Computed values

Q: What does rVV10 give for C6H18Cr2N12 (space group R-3) (+1.6% uniaxial strain along [1-100])?
A: The magnetic moment is 0.2 μ_B/atom.

Task: estimate the AM05 result for MgPd2Ag (space group Fm-3m).
Answer: formation energy per atom -0.4 eV per atom

Q: What does BEEF-vdW give for scheelite NbLuO₄ (space group I4₁/a)?
A: The reciprocal of the direction-averaged inverse hole effective mass is 2.236 m_0.

Q: What does PBEsol give for VZrHf₂N₄ (space group Pmmm) (remark: doubtful: the run may have ended in a false, metastable or unconverged electronic or spin state)?
A: The atomic volume is 11 Å3/atom.

Task: estimate the rVV10 result for C6Cl4S4 (space group P21/c).
Answer: calculated minimum vertical band gap 0.991 eV

Q: What does LMBJ give for K5AgAs2 (space group R-3m) (on the lattice of Rb5AgAs2)?
A: The conduction-band effective mass is 0.28 m_0.

Task: estimate the DD-r²SCANH result for LiAs₃O₈ (space group C2/m) (-3% biaxial strain in the (001) plane).
Answer: calculated band-gap energy 5.0 eV

Q: What does PBEsol+DMFT give for Ir₂Co₃Si₅ (space group C2/m) (-1.6% uniaxial strain along [100])?
A: The max. long-lived d moment (PM state) is 0.202 μB, the highest instantaneous on-site magnetic moment of the d electrons is 1.358 μB and the m*/m_band is 1.216.

Q: What does PBEsol give for ScLaSe3 (space group P21/m)?
A: The minimum optical phonon frequency ω_min at the Γ point (imaginary modes negative) is 37.60 cm⁻¹.

Task: estimate the r2SCAN result for Co₃Ir (space group Imm2).
Answer: formation energy per atom 0.0 eV per atom

Task: estimate the r2SCAN result for Sn₂Mn₃ (space group Pnma) (-2.25% biaxial strain in the (001) plane).
Answer: mean density of states in a window of roughly ±0.4 eV centred on EF 0.657 states/eV per atom, spin polarization around the Fermi energy -27.33 % and maximum local spin moment 3.178 μB
Experiment gives unstrained Sn2Mn3 (Pnma) an ordered moment of 3 μB (powder, for Mn, neutron diffraction at low temperature).

Task: estimate the HSE06 result for Ga₂NbV₂ (space group P4/mbm) (-2.4% uniaxial strain along [110], other dimensions held).
Answer: mean density of states in a window of roughly ±0.2 eV centred on EF 0.349 states/eV per atom, energy relative to the unstrained structure 8.918 meV per atom and uniaxial tensile stress (negative in compression) -8.307 GPa

Task: estimate the HSE06 result for PuCl₃ (space group P6₃/m).
Answer: maximum local spin moment 4.976 μB

Q: What does EV93 give for CaRhO6Br (space group P312) (remark: doubtful)?
A: The conduction-band effective mass is 2.02 m_0.

Task: estimate the PBEsol result for Mn₃Si₂Te₆ (space group P3̄1c) (at 6 GPa) (remark: not the ground state).
Answer: relative volume change -15.81 %

Q: What does HSE06 give for Hg₃Pb₂S₄Se (space group Imm2)?
A: The formation energy per atom is -0.2 eV per atom.